Simulation summary

crystal, space group, method, cell volume per atom [Å3/atom], measured
Ga3AsTe2Se, Cm, r2SCAN+rVV10, 27, -
Nb2Au3, I4/mmm, r2SCAN+rVV10, 17, -
Zr6Cu16Al7, Fm-3m, r2SCAN, 14, -
CuHg2InSe4, Cm, r2SCAN, 27, -
Ti4NiSi4, Pnma, r2SCAN, 14, -
Mn3Fe, P1, r2SCAN, 14, -
Sc9O5Te5, P4/n, r2SCAN+rVV10, 19, -
CaCuIn4, Cmcm, r2SCAN, 23, -
anti-post-perovskite V3PN, -, r2SCAN, 11, -
Ti3Tc2Zn, P4/mmm, r2SCAN, 15, -
L12 ScPt3, Pm-3m, revTPSS, 15, volume 15.45 Å³/atom (diffraction)
Cu7MgIn8Te16, I-4, HSEsol, 30, -
Ag7CuGe4Se4S8, P1, r2SCANh, 23, -
L21 Pd2MnGe, -, r2SCAN, 15, -
AgV4O10, Cm, r2SCAN, 12, -
CdSn2As2, R-3m, r2SCAN+rVV10, 24, -
TiFeP, P-62m, r2SCAN, 12, -
LaPd6Cu6, Immm, r2SCAN, 15, -
Sc2MgGa2, P4/mbm, r2SCAN, 20, "volume 20.07 Å³/atom (293 K, diffraction)"
DyNi5P2, Immm, r2SCAN, 13, -
Ag8Ga7BTe8S8, P1, HSEsol, 24, -
LaMnFeGe2, I-4m2, r2SCAN, 19, -
Zn15NiO16, Cm, r2SCANh, 12, -
Sc3TiNi4, P4/mmm, r2SCAN, 15, -